PET-OMat-S (machine-learned potential) gives tetragonal iron trigallide in P4₂/mnm (under biaxial strain of +2.4% in the (001) plane) an E_strain of 9.845 meV per atom and an average of the two in-plane principal stresses (tension taken as positive) of 3.996 GPa.
SCAN predicts that monoclinic AuCu₃Sn₄ in P2/m has a DOS within ~0.2 eV of EF of 0.324 states/eV per atom.
DFT-PBEsol gives MgCdS2 in R-3m (+1.5% biaxial strain in the (0001) plane) an electron band mass of 0.28 mₑ.
DFT-PBEsol gives orthorhombic BeS₂ in Cccm (remark: without LO-TO splitting) an ω_max(Γ) of 767 cm⁻¹.
DFT-PBEsol gives Ba3Ga3Si2TaO14 in P321 an electron band mass of 0.55 mₑ.
EAM (force field) gives orthorhombic CoAg₃ in Pmm2 (-1.5% strain applied along the [100] axis) a mean atomic volume of 15.6 Å^3/atom.
DFT (LDA) predicts that 1T-stannic selenide in P3̄m1 (under biaxial strain of -1% in the (0001) plane) has a computed direct gap Eg,dir of 0.859 eV. In experiments on unstrained SnSe2 (CdI2 type (C6), P-3m1), the smallest direct gap is 1.62 eV (direct transition, optical absorption).
DFT-PBE predicts that monoclinic TaW₂Mo₃ in Pm (+0.75% strain applied along the [100] axis) has a computed electronic band gap of 0.00 eV.
DFT-PBEsol gives tetragonal copper cadmium germanium selenide (under biaxial strain of +0.75% in the (110) plane) a computed electronic band gap of 0.00 eV. In the lab, unstrained Cu2CdGeSe4 (I-42m) shows a band gap of 1.29 eV (300 K).
SevenNet-l3i5+D3(BJ) (machine-learned potential) gives SbScSe2Te in R3m a mean atomic volume of 26.4 Å^3/atom.
optB86b-vdW predicts that monoclinic CoPd₃GeSi₃ in Pm (pressure: 8 GPa) has a DOS within ~0.2 eV of EF of 0.278 states/eV per atom.
SevenNet-0 (machine-learned potential) gives orthorhombic SiGe in Imm2 (remark: without LO-TO splitting) an ω_max(Γ) of 382 cm⁻¹. Experiment gives Si0.5Ge0.5 (diamond-type random alloy, Fd-3m) a highest zone-centre phonon of 490 cm⁻¹ (film, 300 K, Raman scattering).
DFT-PBEsol gives monoclinic NiPdSi₂ in P2₁ an enthalpy of formation of -0.43 eV per atom.
PBE+D3 gives tetragonal Sn₂GeSi in P4̄m2 an enthalpy of formation of 0.10 eV per atom.
HSE06@PBE gives a sheet of Sb2Se2Te (+0.8% biaxial strain in its plane) a computed direct gap Eg,dir of 1.270 eV.
DFT-PBEsol gives rhombohedral GeSi₉ in R3m a mean atomic volume of 20.3 Å^3/atom.
DFT (LDA) gives tetragonal LiZn₂InTe₄ in I4̄2m (pressure: 0.5 GPa) a reciprocal of the direction-averaged inverse hole effective mass of 0.247 mₑ.
RPBE predicts that rhombohedral Sc₃LaO₆ in R3 (in the unit cell of Sc₃InO₆) has a computed direct gap Eg,dir of 4.306 eV.
DFT-PBE predicts that rhombohedral titanium monosulphide in R3̄m has a length of lattice vector a of 3.446 Å, a c-axis length of 26.68 Å, a crystal density of 4.354 g/cm^3, a nearest-neighbor distance averaged over all atoms of 2.435 Å and a shortest Ti–X distance (X any atom) of 2.372 Å. Experimentally, it has a = 3.42, c = 26.5 Å (TiS (R9,9) type). Experimentally, TiS (P63/mmc) has a density of 4.57 g/cm³ (x-ray).
PET-OMAD-S (machine-learned potential) predicts that tetragonal AgCuAl₄ in P4/mmm has a mean atomic volume of 17.3 Å^3/atom.
HSEsol predicts that rhombohedral rubidium germanium triiodide in R3m (under biaxial strain of +3% in the (101̄0) plane) has a computed electronic band gap of 0.82 eV.
GW (G0W0 from PBEsol) gives cubic perovskite barium metatitanate (under biaxial strain of -1% in the (111) plane) a computed direct gap Eg,dir of 3.231 eV. As measured, unstrained BaTiO3 (Pm-3m) has a band gap of 3.41 eV (thermal gap from high-temperature equilibrium conductivity (above 600 C), conductivity minimum vs PO2).
SCAN gives Mo4S5Se3 in P3m1 (+1.2% biaxial strain in the (0001) plane) a computed direct gap Eg,dir of 1.215 eV.
PET-OMat-S (machine-learned potential) predicts that CdZnSeTe in R3m (-3.6% biaxial strain in the (10-10) plane, other dimensions held) (remark: without LO-TO splitting) has an ω_max(Γ) of 220 cm⁻¹.